First-principles data

We ran MACE-MPA-0 (machine-learned potential) on ZnHgSeTe (space group R3m) and found that its volume is 30 Å³/atom.
In the lab, TmN (Fm-3m) shows a volume of 13.90 Å³/atom (diffraction). When TmN (space group Fm-3m) is calculated with r²SCAN+D4 (remark: not the ground state), the volume is 14 Å³/atom.
When Cd3SSe2 (space group P3m1) is calculated with DFT-PBE, the volume is 29 Å³/atom.
When SnZnS2 (space group P-6m2) is calculated with rev-vdW-DF2, the volume is 28 Å³/atom.
When Ru2SrBaO6 (space group Amm2) is calculated with MACE-MPA-0 (machine-learned potential), the volume is 13 Å³/atom.
In experiments on SnSe (Fm-3m), the volume is 27.27 Å³/atom (diffraction). When NaCl-type SnSe is calculated with rev-vdW-DF2 (remark: doubtful), the volume is 27 Å³/atom.
When Al2GeSiO7 (space group Cm) is calculated with r²SCAN+D3(BJ)-ATM, the volume is 10 Å³/atom.
When AlInYN3 (space group C2/m) is calculated with DFT-PBEsol, the volume is 12 Å³/atom.
Measurements on PtSi (Pnma) find a volume of 14.79 Å³/atom (diffraction). When PtSi (space group Fm-3m) is calculated with DFT-PBE, the volume is 16 Å³/atom.
When ordered PtS1.5Se0.5 (space group P3m1) is calculated with PBE+D3(BJ), the volume is 19 Å³/atom.
We ran DFT-PBE on TiScLa2O6 (space group P4/mmm) and found that its volume is 13 Å³/atom.
We ran DFT-PBE on ordered Sn0.5Ge0.5O2 (space group I-4m2) and found that its volume is 13 Å³/atom.
We ran vdW-DF on TiBi2MgO6 (space group R-3) ((0001) in-plane biaxial strain of +1.5%) and found that its volume is 13 Å³/atom.
We ran r²SCAN+D3(BJ) on ordered MoS1.5Se0.5 (space group P2_1/m) ((001) in-plane biaxial strain of +2.4%) and found that its volume is 19 Å³/atom.
In experiments on LiCl (Fm-3m), the volume is 17.00 Å³/atom (diffraction). We ran DFT (r2SCAN) on wurtzite LiCl and found that its volume is 21 Å³/atom.
We ran SevenNet-0 (machine-learned potential) on ordered Mg0.5Zn0.5O (space group P3m1) (P3m1 atomic arrangement with 50% mixed pairs) and found that its volume is 12 Å³/atom.